How well do first-principles methods describe Na2O2 (P-62m)?

### Density
| source | value | notes |
|---|---|---|
| r2SCAN+rVV10 | 2.71 g/cm³ | calculated |
| PBE | 2.524 g/cm³ | calculated |
| r2SCAN0 | 2.73 g/cm³ | calculated |
| r2SCANh | 2.69 g/cm³ | calculated |
| r2SCAN | 2.67 g/cm³ | calculated |
| PBEsol | 2.629 g/cm³ | calculated |
| HSE06 | 2.63 g/cm³ | calculated |
| measured | 2.61 g/cm³ | - |
| measured | 2.6 g/cm³ | hexagonal |
| measured | 2.55 g/cm³ | 293 K |

### Lattice constant c
| source | value | notes |
|---|---|---|
| r2SCAN0 | 4.407 Å | calculated |
| PBE0 | 4.451 Å | calculated |
| r2SCAN | 4.435 Å | calculated |
| r2SCAN+D4 | 4.425 Å | calculated |
| HSE06+D3 | 4.364 Å | calculated |
| PBE+D3 | 4.432 Å | calculated |
| RPBE | 4.615 Å | calculated |
| HSE06 | 4.452 Å | calculated |
| PBE | 4.508 Å | calculated |
| vdW-DF3-opt2 | 4.447 Å | calculated |
| PBEsol | 4.437 Å | calculated |
| vdW-DF-cx | 4.49 Å | calculated |
| vdW-DF2 | 4.533 Å | calculated |
| LDA | 4.328 Å | calculated |
| measured | 4.47 Å | - |

### Highest zone-center phonon (calculated without LO-TO splitting)
| source | value | notes |
|---|---|---|
| HSE06 | 919 cm⁻¹ | calculated |
| r2SCAN+rVV10 | 866 cm⁻¹ | calculated |
| PBEsol | 868.8 cm⁻¹ | calculated |
| r2SCAN | 861 cm⁻¹ | calculated |
| r2SCAN0 | 944 cm⁻¹ | calculated |
| PBE | 827.9 cm⁻¹ | calculated |
| measured | 793 cm⁻¹ | powder, Raman spectroscopy |

### Volume
| source | value | notes |
|---|---|---|
| SCAN | 11.91 Å³/atom | calculated |
| HSE06 | 12.3 Å³/atom | calculated |
| PBE | 12.83 Å³/atom | calculated |
| PBE0 | 12.28 Å³/atom | calculated |
| optB88-vdW | 12.38 Å³/atom | calculated |
| vdW-DF-cx | 12.64 Å³/atom | calculated |
| LDA | 11.44 Å³/atom | calculated |
| r2SCAN+D4 | 12.05 Å³/atom | calculated |
| HSEsol | 11.9 Å³/atom | calculated |
| the RPA on the volume (on PBEsol's orbitals) | 12.34 Å³/atom | calculated |
| LAK | 11.92 Å³/atom | calculated |
| rev-vdW-DF2 | 12.46 Å³/atom | calculated |
| AM05 | 12.61 Å³/atom | calculated |
| PBEsol | 12.31 Å³/atom | calculated |
| measured | 12.40 Å³/atom | diffraction |
| measured | 12.48 Å³/atom | diffraction |

### Lattice constant a
| source | value | notes |
|---|---|---|
| r2SCAN+D3 | 6.112 Å | calculated |
| HSE06 | 6.186 Å | calculated |
| rev-vdW-DF2 | 6.216 Å | calculated |
| rVV10 | 6.219 Å | calculated |
| r2SCAN | 6.156 Å | calculated |
| PBE0 | 6.182 Å | calculated |
| PBE | 6.279 Å | calculated |
| LDA | 6.057 Å | calculated |
| vdW-DF2 | 6.266 Å | calculated |
| revPBE | 6.382 Å | calculated |
| PBEsol | 6.201 Å | calculated |
| revTPSS | 6.234 Å | calculated |
| r2SCAN0 | 6.106 Å | calculated |
| AM05 | 6.245 Å | calculated |
| measured | 6.22 Å | - |

### Formation energy
| source | value | notes |
|---|---|---|
| revPBE | -0.946 eV/atom | calculated |
| rev-vdW-DF2 | -1.193 eV/atom | calculated |
| PET-OMATPES (a learned potential that was trained on r2SCAN), at its own relaxed structure and not DFT's | -1.215 eV/atom | calculated |
| PBEsol | -1.088 eV/atom | calculated |
| vdW-DF2 | -1.38 eV/atom | calculated |
| PBE | -1.056 eV/atom | calculated |
| LAK | -1.327 eV/atom | calculated |
| BEEF-vdW | -1.123 eV/atom | calculated |
| r2SCANh | -1.185 eV/atom | calculated |
| optB86b-vdW | -1.209 eV/atom | calculated |
| HSE06 | -1.059 eV/atom | calculated |
| PBE0 | -1.07 eV/atom | calculated |
| LDA | -1.295 eV/atom | calculated |
| r2SCAN | -1.197 eV/atom | calculated |
| measured | -515 kJ/mol, or -1.334 eV/atom | formation enthalpy, 298 K |
| measured | -513.2 kJ/mol, or -1.33 eV/atom | formation enthalpy, hexagonal, 298 K |
| measured | -510.9 kJ/mol, or -1.324 eV/atom | formation enthalpy, 298 K |